First-principles data

Task: estimate the DFT (PBE) result for GaAlAsSb (space group No. 160).
Answer: bulk elastic modulus 52 GPa

Q: What does SevenNet-l3i5+D3(BJ) (machine-learned potential) give for HfZrSi$_{2}$N$_{4}$O$_{2}$ (space group No. 1)?
A: The bulk elastic modulus is 100 GPa.

Q: What does PET-MAD-S 1.6 (machine-learned potential) give for wurtzite zinc oxide (space group No. 186)?
A: The bulk elastic modulus is 148 GPa.
When ZnO (P63mc) is measured, the bulk modulus is 143 GPa (hexagonal, 293 K, polycrystal average from single-crystal data).

Task: estimate the r2SCAN meta-GGA result for fcc silver.
Answer: bulk elastic modulus 105 GPa
As measured, it has a bulk modulus of 103.8 GPa (300 K, adiabatic).

Q: What does DFT (PBE) give for half-Heusler TiNiSi?
A: The bulk elastic modulus is 157 GPa.

Q: What does PET-OMAD-S (machine-learned potential) give for ordered Ca$_{0.2}$Sr$_{0.8}$ (space group No. 166)?
A: The bulk elastic modulus is 13 GPa.

Task: estimate the PET-MAD-S 1.6 (machine-learned potential) result for iridium monosilicide (space group No. 198).
Answer: bulk elastic modulus 213 GPa

Q: What does PET-OMat-S (machine-learned potential) give for PtPdTi$_{2}$Ge$_{4}$ (space group No. 6)?
A: The bulk elastic modulus is 116 GPa.

Task: estimate the MACE-MPA-0 (machine-learned potential) result for Mn$_{2}$RuPtAs$_{2}$ (space group No. 31).
Answer: bulk elastic modulus 129 GPa

Q: What does PET-MAD-S 1.6 (machine-learned potential) give for NaInF4 (space group R-3m)?
A: The bulk elastic modulus is 69 GPa.

Task: estimate the DFT-LDA result for 2H graphite (carbon).
Answer: bulk elastic modulus 164 GPa
When C (P63/mmc) is measured, the bulk modulus is 33 GPa (graphite, 298 K).

Q: What does MACE-MPA-0 (machine-learned potential) give for CoAl$_{2}$ (space group No. 164)?
A: The bulk elastic modulus is 112 GPa.

Task: estimate the PET-OMat-S (machine-learned potential) result for Hf$_{2}$WPtSi$_{4}$ (space group No. 6).
Answer: bulk elastic modulus 159 GPa

Q: What does r2SCAN meta-GGA give for CuAl$_{3}$ (space group No. 221)?
A: The bulk elastic modulus is 106 GPa.

Q: What does revPBE give for 6H-silicon carbide?
A: The bulk elastic modulus is 210 GPa.
In the lab, it shows a bulk modulus of 226 GPa (6H polytype, single crystal, 300 K, single-crystal XRD in diamond anvil cell).

Task: estimate the PET-OMAD-S (machine-learned potential) result for Cu5AuSn2 (space group Amm2).
Answer: bulk elastic modulus 112 GPa